Computed values

FeAuNi2 in Pmma by r²SCAN+rVV10 → calculated energy gap 0.0 eV
ordered Zr0.6Ti0.4N in C2/m, under +4.5% shear between [001] and [010] by r²SCAN → calculated energy gap 0.0 eV
Mg3S2Se in P3m1 by rSCAN → calculated energy gap 3.4 eV
AuScO2 in P63/mmc, (0001)-plane biaxial strain: -1.5% by HSE06 (remark: doubtful: the step to a band edge, which was taken from another method's bands, may not hold here) → calculated energy gap 3.0 eV
I-AuBr by PBE → calculated energy gap 1.7 eV
Sr3SiSe in P3m1, at 1 GPa by PBE+D3(BJ) → calculated energy gap 0.6 eV
Mo2SSe2Te in P3m1, (0001)-plane biaxial strain: -0.75% by LDA → calculated energy gap 0.3 eV
BN in P-6m2 by GW (G0W0@PBE) → calculated energy gap 6.0 eV [lab value: optical gap 6.04 eV (deep-UV cryogenic micro-photoluminescence of the exciton)]
SrCaZr2O6 in I-42m, +2% [001] uniaxial strain, lateral dimensions fixed by HSE06@PBE → calculated energy gap 5.6 eV
Cs2AgYCl6 in Fm-3m, under uniaxial strain of +3% in the [001] direction by PBEsol → calculated energy gap 3.5 eV
KCaWNbO6 in F-43m by PBEsol → calculated energy gap 0.0 eV
NbWTi2O8 in Pm, -1.5% biaxial strain in the (001) plane by PBE → calculated energy gap 0.0 eV
zincblende GaAs in F-43m, under biaxial strain of +2% in the (110) plane, other dimensions fixed by PBEsol (remark: doubtful: the gap is so narrow that the bands may be crossed or inverted) → calculated energy gap 0.0 eV [lab value: unstrained GaAs (zincblende, F-43m): band gap 1.43 eV]
hcp La by r²SCAN → calculated energy gap 0.0 eV [lab value: La (Fm-3m): band gap 0 eV (a metal, no gap)]
hexagonal GaN, under biaxial strain of +2% in the (0001) plane, other dimensions fixed by r²SCAN → calculated energy gap 2.1 eV [lab value: unstrained GaN (2H, P63mc): band gap 3.5 eV (2 K, gap at Gamma)]
CoWSi2 in P4/mmm by r²SCAN → calculated energy gap 0.0 eV
Mo2Ni3P in P63/mmc, (10-10)-plane biaxial strain: -1.5% by WC → calculated energy gap 0.0 eV
baddeleyite-type NbNO in P21/c, under uniaxial strain of -3% in the [001] direction by PBE → calculated energy gap 1.6 eV [lab value: NbNO (P21/c): band gap 2.1 eV (film)]
In2Te3 in Imm2 by PBEsol0 → calculated energy gap 1.2 eV [lab value: In2Te3 (F-43m): band gap 1.2 eV]
TaWRu3Co3 in P4mm, (001)-plane biaxial strain: +1.5% by PBEsol+SOC → calculated energy gap 0.0 eV
L10 NiZn, (001)-plane biaxial strain: -0.8% by PBEsol → calculated energy gap 0.0 eV
ZrSiC2 in R3m, (0001)-plane biaxial strain: +3% by PBEsol → calculated energy gap 1.1 eV
Y2SiWO8 in I-4, +0.5% uniaxial strain along [001] by HSE06@PBE → calculated energy gap 4.7 eV
NaTaSO2 in P4/mmm, (110)-plane biaxial strain: +2% by HSE06@PBE → calculated energy gap 2.5 eV